- AuCuSn8 [C222], +0.5% biaxial strain in the (001) plane: optB88-vdW cell volume per atom 26 Å³/atom
- CsNaHI [#99]: r2SCAN cell volume per atom 37 Å³/atom
- InAlPAs [#25], biaxially strained by -1.5% in the (001) plane: PW91 cell volume per atom 24 Å³/atom
- Ti₄CrFe₂Co [#160]: PBE cell volume per atom 13 Å³/atom
- dihafnium sulfide (Hf₂S) [#194]: PBE cell volume per atom 20 Å³/atom
- PrAu₂Al₂ [#129], biaxially strained by +1.5% in the (110) plane: PBEsol cell volume per atom 20 Å³/atom
- ST12 germanium, under uniaxial strain of +0.75% in the [110] direction: MACE-MPA-0 (machine-learned potential) cell volume per atom 22 Å³/atom [measured: unstrained Ge (P43212): volume 20.45 Å³/atom (diffraction)]
- GdLuO₃ [#156]: MACE-MPA-0 (machine-learned potential) cell volume per atom 14 Å³/atom
- HfTaPd₂Si₄ [#6], biaxially strained by +2% in the (100) plane: r2SCAN cell volume per atom 16 Å³/atom
- Pt₃Ni₅Si₈ [#8]: PBE cell volume per atom 13 Å³/atom
- NbVO₅ [#8], biaxially strained by -1.2% in the (001) plane: PET-MAD-S 1.6 (machine-learned potential) cell volume per atom 13 Å³/atom
- yttrium niobate (YNbO₄) [#14]: r2SCAN cell volume per atom 13 Å³/atom [measured: YNbO4 (C2/c): volume 12.22 Å³/atom (diffraction)]
- ScNbH₂ [#47], biaxially strained by +2.4% in the (100) plane: PET-MAD-S 1.6 (machine-learned potential) cell volume per atom 12 Å³/atom
- aluminum thiophosphate (AlPS₄) [#112], biaxially strained by +1% in the (001) plane: PBE+D3(BJ) cell volume per atom 24 Å³/atom [measured: unstrained AlPS4 (P222): volume 23.99 Å³/atom (diffraction)]
- wurtzite cadmium sulphide, under uniaxial strain of -0.8% in the [112̄0] direction: SevenNet-l3i5 (machine-learned potential) cell volume per atom 26 Å³/atom [measured: unstrained CdS (P63mc): volume 25.12 Å³/atom (diffraction)]
- CsK2Fe2O4 [Cmcm]: PBE+U cell volume per atom 19 Å³/atom
- TiWMoSi₆ [#42]: PBEsol cell volume per atom 13 Å³/atom
- B2 MnZn [#221], biaxially strained by +1.6% in the (001) plane: RPBE cell volume per atom 14 Å³/atom [measured: unstrained MnZn (Pm-3m): volume 14.47 Å³/atom (diffraction)]
- KScF4 [I-4m2]: PET-MAD-S 1.6 (machine-learned potential) cell volume per atom 16 Å³/atom [measured: KScF4 (C2/m): volume 16.71 Å³/atom (293 K, diffraction)]
- TiSi2O6 [C222], +1.2% biaxial strain in the (100) plane: PET-MAD-S 1.6+D3(BJ) (machine-learned potential) cell volume per atom 16 Å³/atom
- TiMo₇ [#10]: r2SCAN cell volume per atom 16 Å³/atom
- Al4MgZnO8 [F-43m], -2% biaxial strain in the (111) plane: rigid-ion Morse (force field) cell volume per atom 9 Å³/atom
- In₄Ga₄Se₆TeS [#38]: PET-OMAD-S (machine-learned potential) cell volume per atom 25 Å³/atom
- TiIrSi₂ [#26]: TPSS cell volume per atom 14 Å³/atom
- Ta₂Nb₃As₅ [#12], at 12 GPa: PET-MAD-S 1.6 (machine-learned potential) (remark: doubtful: the cells may differ in a second way, such as a distortion that only some of them made, so their differences needn't come from the stated change) cell volume per atom 16 Å³/atom
- HfZrGe₂O₈ [#25]: PBE+D3(BJ) cell volume per atom 11 Å³/atom
- W₆Co₆B [#227]: PBE cell volume per atom 13 Å³/atom
- Sr₄As₂O [#139]: PBE cell volume per atom 28 Å³/atom
- Si₂C₃ [#160]: GFN1-xTB (tight binding) cell volume per atom 10 Å³/atom
- Pb7S4Se3 [R-3m], R-3m order with 14% unlike pairs: PBE cell volume per atom 29 Å³/atom
- WMo₃C₄ [#194]: PET-OMAD-S (machine-learned potential) cell volume per atom 10 Å³/atom
- NaMnSb [#129]: PBEsol cell volume per atom 23 Å³/atom